DFT results

Zn$_4$TiMo$_6$N$_{12}$ (zinc titanium molybdenum nitride) (P312, #149)
functional: r2SCANh
heat of formation: -0.6 eV per atom

ZnMnO$_2$ (zinc manganese oxide) (Pmn2$_1$, #31)
functional: r²SCAN
heat of formation: -1.8 eV per atom

Ag-Cd compound AgCd$_3$ (P$\bar{6}$m2, #187)
functional: r²SCAN
heat of formation: 0.0 eV per atom
experiment: AgCd3 (P63/mmc): formation enthalpy -20.6 kJ/mol (298 K)

Ga$_3$Al$_5$O$_{12}$ (gallium aluminum oxide) (Cm, #8)
functional: HSE06
heat of formation: -2.7 eV per atom

wurtzite-derived magnesium germanium nitride
functional: r2SCAN+rVV10
heat of formation: -0.8 eV per atom

BaIn$_2$As$_2$ (barium indium arsenide) (P6$_3$/mmc, #194)
functional: HSE06+D3
heat of formation: -0.7 eV per atom

TiTaC$_2$ (titanium tantalum carbide) (P6$_3$/mmc, #194)
functional: r²SCAN
heat of formation: -0.8 eV per atom

CsPrCdS$_3$ (cesium praseodymium cadmium sulfide) (Cmcm, #63)
functional: r²SCAN
heat of formation: -1.7 eV per atom

Sr$_2$CaHgB$_4$O$_{10}$ (P$\bar{1}$, #2)
functional: r²SCAN
heat of formation: -2.7 eV per atom

Zr$_2$BeBN (P$\bar{6}$m2, #187)
functional: r²SCAN
heat of formation: -1.0 eV per atom

Ba$_3$Zn$_2$Ge$_4$ (barium zinc germanide) (P$\bar{6}$2m, #189)
functional: r²SCAN
heat of formation: -0.6 eV per atom

HgZn$_4$Te$_5$ (mercury zinc telluride) (Cmc2$_1$, #36)
functional: r2SCAN+rVV10
heat of formation: -0.4 eV per atom

K$_2$U$_3$O$_9$ (potassium uranium oxide) (P$\bar{3}$m1, #164)
functional: r²SCAN
heat of formation: -3.2 eV per atom

K2RuSn4 (I4/mcm)
functional: r²SCAN
heat of formation: -0.2 eV per atom

Ta-Pt-Al compound TaPtAl (Cmcm, #63)
functional: HSE06
heat of formation: -0.8 eV per atom

PbSn$_2$O$_6$ (lead tin oxide) (P4$_2$/mnm, #136)
functional: r²SCAN
heat of formation: -1.6 eV per atom

CaFe$_3$Ti$_4$O$_{12}$ (calcium iron titanium oxide) (Im$\bar{3}$, #204)
functional: r2SCAN+U
heat of formation: -2.8 eV per atom

Tl$_2$HgS$_2$ (thallium mercury sulfide) (P$\bar{1}$, #2)
functional: r2SCAN+rVV10
heat of formation: -0.3 eV per atom

GeSb$_{12}$O$_{20}$ (I23, #197)
functional: HSE06
heat of formation: -1.2 eV per atom

LiNi$_6$RhH$_{10}$ (lithium nickel rhodium hydride) (Cmmm, #65)
functional: r²SCAN
heat of formation: 0.0 eV per atom

Nb$_4$VO$_5$ (niobium vanadium oxide) (R$\bar{3}$m, #166)
functional: r2SCAN+U
heat of formation: -2.2 eV per atom

zincospiroffite (Zn$_2$Te$_3$O$_8$)
functional: r²SCAN
heat of formation: -1.3 eV per atom
experiment: formation enthalpy -1722 kJ/mol, or -1.373 eV/atom (powder, 298.15 K, acid-solution calorimetry in 5 N HCl)

MgHgSi$_2$P$_4$ (I$\bar{4}$, #82)
functional: HSE06
heat of formation: -0.3 eV per atom

Bi$_2$Ge$_3$Se$_6$ (Cm, #8)
functional: r2SCAN+D4
heat of formation: -0.3 eV per atom